{"compound": "Sn3NiSr", "space_group": "I4mm", "experiment": "volume 24.44 Å³/atom (diffraction)", "method": "r2SCAN meta-GGA", "atomic volume [Å^3/atom]": 24.6}
{"compound": "Cu4MnTe4", "space_group": "I-42m", "method": "r2SCAN meta-GGA", "atomic volume [Å^3/atom]": 23.4}
{"compound": "sodium indium tungstate", "space_group": "P2/c", "experiment": "volume 12.27 Å³/atom (diffraction)", "method": "r2SCAN meta-GGA", "atomic volume [Å^3/atom]": 12.3}
{"compound": "telluronevskite (Bi3TeSe2)", "method": "HSE06 hybrid DFT", "atomic volume [Å^3/atom]": 33.0}